First-principles data

At the HSE06+D3 level, double perovskite Ba₂GdNbO₆ in I4/m, No. 87 shows a calculated Eg of 4.65 eV. Experimentally, Cs2HgSe2 (Pbam) has an optical gap of 2.9 eV (powder, diffuse reflectance onset). According to PBEsol, Cs₂HgSe₂ in Pbam, No. 55 has a calculated Eg of 1.89 eV.